Computed values

[PET-OMat-S (machine-learned potential)] Ga4InN5 in Immm (remark: without LO-TO splitting): highest optical phonon frequency at Γ = 604 1/cm
[DFT-r2SCAN] cobalt platinum nickel germanide CoPt2NiGe4 in Pm, No. 6, +0.8% uniaxial deformation along [100]: volume = 14.7 Å³ per atom
[r2SCAN+rVV10] InBAsSb in R3m (remark: doubtful: it includes the strain energy of another functional's geometry): enthalpy of formation = 0.12 eV atom⁻¹
[DFT-PBE] PrFeCo3B in P6/mmm: volume = 13.1 Å³ per atom
[PET-OMAD-S (machine-learned potential)] sodium magnesium arsenide NaMgAs in P4/nmm, No. 129, (001)-plane biaxial strain: -1.5%: energy relative to the unstrained structure = 2.466 meV/atom, half-trace of the in-plane stress tensor (compression negative) = -1.206 GPa
[DFT-PBEsol] Ge2SSe, sheet: a = 3.848 angstrom, lattice constant b = 4.038 angstrom, avg. NN distance r_NN = 2.443 angstrom, vertical distance between the top and bottom atoms = 2.493 angstrom, distance from selenium to the closest atom in its first coordination shell = 2.516 angstrom, first-shell Se bond distance (max.) = 2.640 angstrom
[DFT (LDA)] klockmannite CuSe, (0001)-plane biaxial strain: +2.4%: ε_zz (z normal to the (0001) plane) = -0.995 %
[PBE+U] CaMn6O8 in Fm-3m: magnetic moment per atom = 1.74 μB per atom
[PBE+D3(BJ)] GeS2 in P4_2/nmc, No. 137: volume = 21.9 Å³ per atom [measured: GeS2 (I-42d): volume = 22.88 Å³/atom (diffraction)]
[PBE+D3(BJ)] cubic BP: enthalpy of formation = -0.51 eV atom⁻¹ [measured: formation enthalpy = -29 kcal/mol (cubic, 295 K, from violet phosphorus)]
[DFT-PBE] Cd5ZnSSe5 in Pm, No. 6, ε = +3.6% along [010], all other strain components zero: avg. NN distance r_NN = 2.619 angstrom, distance from zinc to the closest atom in its first coordination shell = 2.502 angstrom, first-shell Zn bond distance (max.) = 2.553 angstrom
[r2SCAN+rVV10] beryllium calcium oxide Be3CaO4 in I-42m, No. 121 (remark: without LO-TO splitting): highest optical phonon frequency at Γ = 751 1/cm
[HSEsol] zirconium vanadium oxide ZrVO4 in Pmc2_1, No. 26, in the unit cell of TiVO4: maximum spin magnetic moment on a single atom = 0.754 Bohr magnetons
[DFT-PBE] ordered Ge0.5Si2.5N4 in Pm, No. 6, (001)-plane biaxial strain: -0.75%: volume = 10.8 Å³ per atom
[optB88-vdW] Pt4GeSi3 in P21: volume = 16.2 Å³ per atom
[SevenNet-0 (machine-learned potential)] indium palladium germanide In2Pd3Ge in R-3m, No. 166: volume = 17.8 Å³ per atom